First-principles data

In the lab, unstrained CaSb2O6 (P-31m) shows a band gap of 5.0 eV (powder, optical). According to HSE06@PBE, rosiaite-type calcium metaantimonate (uniaxially strained by +2.25% along [1-100], zero transverse strain) has a calculated band gap of 4.38 eV. At the r²SCAN level, PbCdSSe (space group P63mc) shows a calculated band gap of 1.39 eV.